Calculated properties

Ti2AlC MAX phase; r2SCAN+D3 (remark: without LO-TO splitting); top zone-centre optical mode: 661 1/cm
rock-salt BaO [Fm-3m]; PET-MAD, harmonic, on a structure that the potential relaxed and DFT didn't (remark: without LO-TO splitting); top zone-centre optical mode: 121 1/cm; vs measured: highest zone-centre phonon 146 cm⁻¹ (infrared TO mode)
Ag2 O4 W1 [Pnn2]; PBE+U (remark: without LO-TO splitting); top zone-centre optical mode: 860 1/cm; vs measured: Ag2 O4 W1 (Fd-3m): highest zone-centre phonon 912 cm⁻¹ (powder, micro-Raman)
stannite-type Cu2CoSnS4; PBE+D3 (remark: D3 may have made this false; without LO-TO splitting); top zone-centre optical mode: 338 1/cm
1T-TiSe2 [P-3m1]; r2SCAN+rVV10 (remark: without LO-TO splitting); top zone-centre optical mode: 302 1/cm
chalcopyrite AgGaS2 [I-42d]; PET-OMat, harmonic, on a structure that the potential relaxed and DFT didn't (remark: without LO-TO splitting); top zone-centre optical mode: 333 1/cm; vs measured: highest zone-centre phonon 368 cm⁻¹ (a transverse E mode)
chalcopyrite CdSiP2; PET-OMAD, harmonic, on a structure that the potential relaxed and DFT didn't (remark: without LO-TO splitting); top zone-centre optical mode: 472 1/cm
rock-salt SnTe; HSE06 (remark: negative for an imaginary frequency, so the structure is unstable in this method; without LO-TO splitting); top zone-centre optical mode: -49 1/cm; vs measured: zone-centre TO phonon 3.2 meV, or 25.8 cm⁻¹ (rock salt, 4 K)
orthorhombic MoO3; RPBE (remark: it relaxed far from the starting structure; without LO-TO splitting); top zone-centre optical mode: 1015 1/cm; vs measured: highest zone-centre phonon 1004 cm⁻¹ (298 K, b_u Mo-O1 stretch, infrared spectroscopy)
BaFe12O19 [P63/mmc]; r2SCAN+rVV10 (remark: without LO-TO splitting); top zone-centre optical mode: 696 1/cm; vs measured: BaFe12O19 (M-type hexaferrite (magnetoplumbite), P63/mmc): highest zone-centre phonon 720 cm⁻¹ (film, Raman scattering)
rock-salt KBr; PBE (remark: without LO-TO splitting); top zone-centre optical mode: 100 1/cm; vs measured: KBr (Fm-3m): highest zone-centre phonon 115 cm⁻¹ (film, far-infrared transmission)
Nd2Zr2O7 [Fd-3m]; r2SCAN, harmonic (remark: without LO-TO splitting); top zone-centre optical mode: 752 1/cm
sylvanite AgAuTe4; rev-vdW-DF2 (remark: without LO-TO splitting); top zone-centre optical mode: 162 1/cm; vs measured: highest zone-centre phonon 158 cm⁻¹ (300 K, polarized Raman)
AlTi4N3 MAX phase; r2SCAN+D3 (remark: without LO-TO splitting); top zone-centre optical mode: 626 1/cm; vs measured: highest zone-centre phonon 596 cm⁻¹ (highest Raman-active mode, E1g, Raman spectroscopy)
Cl1 Na1; r2SCAN+rVV10 (remark: without LO-TO splitting); top zone-centre optical mode: 184 1/cm; vs measured: Cl1 Na1 (Fm-3m): highest zone-centre phonon 164 cm⁻¹ (film, far-infrared transmission)
diamond (C); PET-OMAD, harmonic, on a structure that the potential relaxed and DFT didn't (remark: without LO-TO splitting); top zone-centre optical mode: 1279 1/cm; vs measured: highest zone-centre phonon 1332 cm⁻¹ (diamond, single crystal, Raman)
Cl1 K1; vdW-DF2 (remark: without LO-TO splitting); top zone-centre optical mode: 147 1/cm; vs measured: highest zone-centre phonon 145.4 cm⁻¹
rock-salt CaO [Fm-3m]; PBEsol (remark: without LO-TO splitting); top zone-centre optical mode: 273 1/cm; vs measured: highest zone-centre phonon 295 cm⁻¹ (infrared dielectric response)
niningerite (MgS); optB88-vdW (remark: without LO-TO splitting); top zone-centre optical mode: 228 1/cm; vs measured: highest zone-centre phonon 240 cm⁻¹ (infrared spectroscopy)
kalininite (ZnCr2S4); vdW-DF3-opt2 (remark: without LO-TO splitting); top zone-centre optical mode: 383 1/cm
tetragonal Na3SbS4 [P-421c]; PET-MAD, harmonic, on a structure that the potential relaxed and DFT didn't (remark: without LO-TO splitting); top zone-centre optical mode: 388 1/cm
fluorite-type SrCl2 [Fm-3m]; B3LYP (remark: without LO-TO splitting); top zone-centre optical mode: 173 1/cm
rutile MgF2 [P42/mnm]; PBE0 (remark: without LO-TO splitting); top zone-centre optical mode: 511 1/cm; vs measured: highest zone-centre phonon 515 cm⁻¹ (polarized Raman scattering at room temperature)
α-KHF2; optB86b-vdW (remark: without LO-TO splitting); top zone-centre optical mode: 1472 1/cm; vs measured: highest zone-centre phonon 1450 cm⁻¹ (infrared absorption between 90 and 293 K)
HgTe [F-43m]; r2SCAN+D4 (remark: without LO-TO splitting); top zone-centre optical mode: 104 1/cm; vs measured: HgTe (zinc blende, F-43m): highest zone-centre phonon 116 cm⁻¹ (film, 1.5 K, resonant Raman scattering)
Ga1 Nd1 O3 [Pnma]; B3LYP (remark: without LO-TO splitting); top zone-centre optical mode: 661 1/cm
fluorite CdF2 [Fm-3m]; revPBE (remark: without LO-TO splitting); top zone-centre optical mode: 272 1/cm; vs measured: highest zone-centre phonon 315 cm⁻¹ (300 K, Raman scattering)
perovskite KCuF3 [I4/mcm]; r2SCAN+rVV10 (remark: without LO-TO splitting); top zone-centre optical mode: 502 1/cm
Cl1 O3 Rb1 [R3m]; revTPSS (remark: without LO-TO splitting); top zone-centre optical mode: 908 1/cm
MgAl2O4 spinel; r2SCANh (remark: without LO-TO splitting); top zone-centre optical mode: 780 1/cm; vs measured: highest zone-centre phonon 768 cm⁻¹ (cubic spinel, single crystal, confocal Raman)
ZrSiS [P4/nmm]; r2SCAN+D4 (remark: without LO-TO splitting); top zone-centre optical mode: 348 1/cm; vs measured: highest zone-centre phonon 347 cm⁻¹ (tetragonal PbFCl-type, single crystal, 300 K, Raman spectroscopy)
As2 Fe2 Sr1 [I4/mmm]; PBE+U (remark: without LO-TO splitting); top zone-centre optical mode: 242 1/cm; vs measured: highest zone-centre phonon 264 cm⁻¹ (tetragonal ThCr2Si2 type, 300 K, polarized Raman scattering)